{"formula": "(100) orthorhombic TaVP2 surface", "sg": "Imm2", "case": "6.5 Å thick film", "xc": "vdW-DF", "N(E) within ~0.2 eV of EF [states/eV per atom]": 0.833}
{"formula": "(010) M'-YTaO4 surface", "case": "5.4 Å thick film", "xc": "GGA-PBEsol", "electron affinity (EA) [eV]": 3.0}
{"formula": "(110) zinc-blende HgS surface", "case": "10.4 Å thick film", "experimental value": "HgS (F-43m): optical gap 0.54 eV (film, absorption edge from transmission and reflection)", "xc": "PW91", "theoretical minimum direct energy gap [eV]": 0.615}
{"formula": "(0001) A-type Y2O3 surface", "sg": "P-3m1", "case": "5.9 Å thick film", "xc": "DFT-LDA", "ionisation energy [eV]": 6.8}
{"formula": "rutile TiO2", "sg": "P42/mnm", "case": "(110) surface, 13.0 Å film", "experimental value": "ionisation energy 8.2 eV ((110) face)", "xc": "GGA-PBE", "ionisation energy [eV]": 7.3}
{"formula": "tetragonal BaSrZr2O6", "sg": "I-42m", "case": "substitutional hafnium impurity at the zirconium site (Hf_Zr), sublattice concentration 1/8", "xc": "GGA-PBEsol", "substitution energy [eV]": -0.2}
{"formula": "orthorhombic Ge2SSe", "sg": "Pmc21", "case": "isolated sheet, 4-layer slab", "xc": "rev-vdW-DF2", "electron effective mass [mₑ]": 1.77}
{"formula": "trigonal WSiC2", "sg": "P3m1", "case": "neutral silicon-on-carbon antisite defect (Si_C) (next to 3 Si and 1 W), supercell size: 32 atoms", "xc": "GGA-PBEsol", "average outward displacement of the defect's nearest neighbors [Å]": 0.305, "maximum host-atom displacement [Å]": 0.691}
{"formula": "Al2PAs", "sg": "P-4m2", "xc": "GGA-PBEsol", "length of lattice vector a [Å]": 3.941, "cell parameter along the c axis [Å]": 5.570}
{"formula": "(100) monoclinic MgSiO3 surface", "sg": "C2/m", "case": "20.7 Å thick film", "xc": "DFT-LDA", "ionisation energy [eV]": 6.8}
{"formula": "CsCl", "case": "(110) film, about 8 Å thick", "xc": "DFT-LDA", "electron affinity (EA) [eV]": 1.2}
{"formula": "rhombohedral CsCrS2", "sg": "R-3m", "case": "substitutional phosphorus impurity at the sulfur site (P_S), sublattice concentration 1/14", "xc": "vdW-DF-cx", "net magnetic moment of the simulation cell (spin only) [μB]": 20, "maximum local spin moment [μB]": 3.140}
{"formula": "orthorhombic Cd3ZnS2Te2", "sg": "Cmm2", "case": "substitutional gold impurity at the zinc site (Au_Zn), sublattice concentration 1/4", "xc": "GGA-PBEsol", "substitution energy [eV]": 1.8}
{"formula": "trigonal Cd2ZnTe3", "sg": "P3m1", "xc": "GGA-PBE", "length of lattice vector a [Å]": 4.574, "cell parameter along the c axis [Å]": 11.25, "mass density [g/cm^3]": 5.483, "nearest-neighbor distance averaged over all atoms [Å]": 2.770, "minimum interatomic distance [Å]": 2.675}
{"formula": "rhombohedral Al7P3As2Sb2", "sg": "R3m", "case": "neutral antimony vacancy (V_Sb) (site 1 of 2), vs. pure elements, 56 atoms/cell", "xc": "r²SCAN", "remark": "doubtful", "ΔEf [eV]": 3.1}
{"formula": "orthorhombic Ta2WMoS8", "sg": "Pmm2", "case": "neutral sulfur vacancy (V_S) (next to 2 Mo and 1 Ta), supercell size: 24 atoms", "xc": "GGA-PBE", "remark": "doubtful", "N(E) within ~0.4 eV of EF [states/eV per atom]": 0.436}
{"formula": "Hf3Se5S", "case": "isolated sheet", "xc": "HSE06@PBE", "theoretical E_gap [eV]": 1.7}
{"formula": "cubic CsK3Br4", "sg": "Im-3m", "case": "substitutional selenium impurity at the bromine site (Se_Br), doped with 12.5% selenium", "xc": "GGA-PBE", "net magnetic moment of the simulation cell (spin only) [μB]": 1, "maximum local spin moment [μB]": 0.335}
{"formula": "Bi2FeAlO6", "sg": "R3", "case": "Sn substituting for Bi (site 2 of 2), 1 in 6", "xc": "GGA-PBE", "length of lattice vector a [Å]": 5.487, "cell parameter along the c axis [Å]": 14.00, "average bond length at the dopant site (6 nearest neighbors) [Å]": 2.159, "per-atom volume change ΔV/V0 [%]": -0.852}
{"formula": "Heusler ScCu2In", "sg": "Fm-3m", "case": "(110) surface, 8.9 Å film", "xc": "GGA-PBEsol", "specific surface energy [J/m^2]": 1.5}
{"formula": "orthorhombic KLiAgI3", "sg": "Pmm2", "case": "neutral lithium vacancy (V_Li), supercell size: 24 atoms", "xc": "GGA-PBEsol", "remark": "doubtful: the moment doesn't fit the electron count, so bands are partly filled on this k-mesh", "net magnetic moment of the simulation cell (spin only) [μB]": 0.762, "maximum local spin moment [μB]": 0.066}
{"formula": "orthorhombic FeCo2Pt", "sg": "Pmmm", "xc": "GGA-PBEsol", "E_f [eV per atom]": 0.0}
{"formula": "(110) zinc-blende AlP surface", "case": "3.9 Å thick film", "xc": "DFT-LDA", "ionisation energy [eV]": 6.2}
{"formula": "Ta2AsP", "sg": "Imm2", "case": "(010) surface, 5.1 Å film", "xc": "GGA-PBEsol", "N(E) within ~0.2 eV of EF [states/eV per atom]": 0.815}
{"formula": "tetragonal NaYZnN2", "sg": "I4mm", "xc": "GGA-PBE", "remark": "without LO-TO splitting", "highest-frequency Γ mode without LO–TO splitting [cm^-1]": 775}
{"formula": "(10-10) trigonal Mg2ZnO3 surface", "sg": "P-3m1", "case": "10.4 Å thick film", "xc": "CHGNet 0.3.0 (machine-learned potential)", "specific surface energy [J/m^2]": 2.0}
{"formula": "trigonal Ga2InAsSb2", "sg": "P3m1", "case": "substitutional tellurium impurity at the antimony site (Te_Sb) (next to 1 Ga and 3 In), sublattice concentration 1/8", "xc": "DFT-LDA", "N(E) within ~0.4 eV of EF [states/eV per atom]": 0.129}
{"formula": "monoclinic YAuH2O4", "sg": "Pm", "xc": "AM05", "theoretical E_gap [eV]": 0.0}
{"formula": "ZrTiTeSe3", "case": "sheet", "xc": "r²SCAN+SOC", "remark": "doubtful: it includes the strain energy of another functional's geometry", "E_mix (reference: ZrTiSe4 and ZrTiTe4 sheets of the same type) [meV per atom]": -7.209}
{"formula": "rhombohedral GaS", "sg": "R3m", "case": "isolated sheet, 4-layer slab", "xc": "PBE+D3(BJ)", "remark": "doubtful", "electron affinity (EA) [eV]": 3.9}
{"formula": "cubic Be4TeO7", "sg": "F-43m", "case": "neutral tellurium vacancy (V_Te), supercell size: 48 atoms", "xc": "HSE06@PBE", "theoretical E_LUMO − E_HOMO [eV]": 2.311, "maximum local spin moment [μB]": 0.501}
{"formula": "Ga2Al3P4As", "sg": "Cm", "case": "neutral P-on-Al antisite (site 2 of 3), 30-atom cell", "xc": "GGA-PBEsol", "theoretical maximum gap around the Fermi energy [eV]": 0.774, "theoretical E_LUMO − E_HOMO [eV]": 0.189}